| Formula | Space group | System | Theory | Remark | Result | expt. |
|---|---|---|---|---|---|---|
| alpha-quartz SiO2 | P3221 | (0001) surface, 9.1 Å film | PBE0@PBE | - | ionization energy 10.13 eV | SiO2 (amorphous): ionisation energy 9.4 eV |
| Th | Fm-3m | - | GGA-PBEsol | - | mean atomic volume 30.5 Å3/atom | volume 32.86 Å³/atom (diffraction) |
| Tl3Al2GaSe5Te | Cm | - | SevenNet-0+D3(BJ) (machine-learned potential) | - | heat of formation -0.42 eV per atom | - |
| AuCu intermetallic | P-6m2 | (11-20) slab, 5.7 Å film | PBEsol+D3(BJ) | - | E_vac − EF 4.70 eV | - |
| In2BAlN4 | I-4 | Zn_In (site 2 of 2), 1 in 10 | r²SCAN | doubtful | cell spin magnetic moment 0.994 Bohr magnetons | - |
| tantalum tungsten nitride (Ta3WN4) | Imm2 | - | r²SCAN | - | average DOS within approximately ±0.2 eV of the Fermi level 0.276 states/eV per atom | - |
| manganese telluride (MnTe) | P63/mmc | (11-20) slab, 8.4 Å film | GGA-PBE | not the ground state | net magnetization 2.10 μ_B/atom | - |
| ordered AlSb0.75As0.25 | P-43m | - | r2SCAN+D3(BJ) | - | K0 62 GPa | - |
| titanium niobium oxide (TiNbO4) | Cm | - | GGA-PBE | - | heat of formation -2.74 eV per atom | - |
| HfSnS2Se2 | Pm | sheet, 2 layers | PBE+D3(BJ) | - | cleavage energy Ecl 0.36 J/m^2 | - |
| copper oxide (CuO) | P42/mmc | (101) slab, 7.7 Å film | GGA-PBE | - | average nearest-neighbor distance 1.877 angstrom; extent of the slab's atomic coordinates along the surface normal 6.164 angstrom; shortest interatomic distance 1.838 angstrom | - |
| tetradymite Bi2Te2S | - | two-dimensional (2D) nanosheet, 1 layer | r²SCAN | - | electron effective mass m* 0.11 m₀ | - |